Simulation summary

| formula | symmetry | case | measured | functional | remark | result |
|---|---|---|---|---|---|---|
| CoP₃Si₃ (100) surface | Cm | spin polarisation off | - | DFT (r2SCAN) | may be polar | surface energy γ 1.40 J/m^2 |
| Mo₃N₂NaO₂ | P2₁/m | - | - | DFT (PBEsol) | - | D_calc 7.61 g/cm³; decomposition energy (negative if stable) 26 meV per atom; total DOS at the Fermi energy 0.24 per eV per atom |
| ScVO4 | C2/m | - | ScVO4 (I41/amd): optical gap = 3.49 eV (77 K, lowest band of the luminescence excitation spectrum) | hybrid DFT (HSE06) | - | calculated bandgap 3.66 eV |
| AgAuSe (111) surface | C2/m | - | - | DFT (r2SCAN) | perhaps lowered by a distortion | surface energy γ 0.36 J/m^2 |
| InO₄P (011̄2) surface | P3₁21 | - | - | DFT (r2SCAN) | - | surface energy γ 0.60 J/m^2 |
| PtTlSb | F-43m | (210) surface | - | r²SCAN+rVV10 | - | surface energy γ 0.57 J/m^2 |
| Cd₂Se₂TeZn | P3m1 | - | - | DFT (r2SCAN) | - | volume per atom 28.8 Å^3/atom |
| Cl₆RuSc₄ | Pbam | - | - | r²SCAN+rVV10 | - | calculated bandgap 0.55 eV |
| ordered Mg₀.₅Cd₀.₅GeN₂ | Pc | - | - | DD-RSH-CAM with spin-orbit coupling | - | calculated bandgap 3.67 eV |
| H₇Ni₈ | Fm3̄m | - | - | DFT (r2SCAN) | - | D_calc 8.10 g/cm³; decomposition energy (negative if stable) 16 meV per atom; cohesive energy (E_coh) 3.57 eV per atom; total DOS at the Fermi energy 0.39 per eV per atom |
| In₃N₄Ta₉ (0001) surface | P6₃/mcm | - | - | DFT (r2SCAN) | - | E_vac − EF 4.01 eV |
| As₂Cu₄Li | R3̄m | - | - | DFT (r2SCAN) | - | compression modulus 64 GPa |
| B₆O₁₂Re | P1̄ | - | - | DFT (r2SCAN) | the magnetic order is undecided | largest local moment 0.43 Bohr magnetons; saturation magnetization 0.06 T; magnetic energy difference ΔE = E_other − EFM (lowest-energy other order) 0.0 meV per magnetic atom |
| La₂PbS₄ | I4̄2d | - | - | r²SCAN+rVV10 | - | D_calc 6.03 g/cm³; decomposition energy (negative if stable) 4 meV per atom; cohesive energy (E_coh) 5.39 eV per atom |
| Au₅Cu₂Ni | P4/mmm | - | - | DFT (r2SCAN) | - | formation enthalpy 0.00 eV per atom |
| CuO₂Rb₃ | P4₁2₁2 | - | - | r²SCAN+rVV10 | - | shear modulus G 12 GPa; Young modulus 31 GPa |
| NdRh6Sb4 | P-6m2 | - | - | DFT (r2SCAN) | - | shear modulus G 52 GPa; Young modulus 142 GPa |
| CN₄Y₂Zr₃ (101̄10) surface | R3m | - | - | DFT (r2SCAN) | on the second side of (1 0 −1 10), N next to Y, H to N | r2SCAN dissociative adsorption energy of NH₃ (adjacent fragments) -1.06 eV |
| Mg₂Te₄Th | Pnma | - | - | the study of doping limits (r²SCAN+rVV10, against HSE06's band edges) | - | n-type doping limit below the CBM -0.47 eV |
| ZrSi2-type Ge₂Hf | - | hydrogen interstitial (Hᵢ) | - | DFT (r2SCAN) | in a cell of 12 atoms | binding energy of an extra hydrogen atom to the host lattice -1.19 eV; relaxation volume of one H interstitial 5.1 Å^3 |
| N₄ReTi₂ | P4/nmm | - | - | DFT (PBEsol) | - | volume per atom 10.2 Å^3/atom |
| Ge₃RuSr (100) surface | I4mm | - | - | DFT (r2SCAN) | - | E_vac − EF 3.78 eV |
| Rh2O3(II)-type Ga₂O₃ | - | - | Ga2O3 (α (corundum type), R-3c): density = 6.4762 g/cm³ (297 K, X-ray density); Ga2O3 (β, monoclinic, C2/m): cohesive energy = 4.9031 eV per atom (0 K) | DFT (r2SCAN) | - | D_calc 6.63 g/cm³; decomposition energy (negative if stable) 77 meV per atom; cohesive energy (E_coh) 4.85 eV per atom |
| Ag₈O₂₇Ru₈ | P4̄m2 | - | - | DFT (r2SCAN) | - | D_calc 6.77 g/cm³; decomposition energy (negative if stable) 26 meV per atom; cohesive energy (E_coh) 4.21 eV per atom; total DOS at the Fermi energy 0.39 per eV per atom |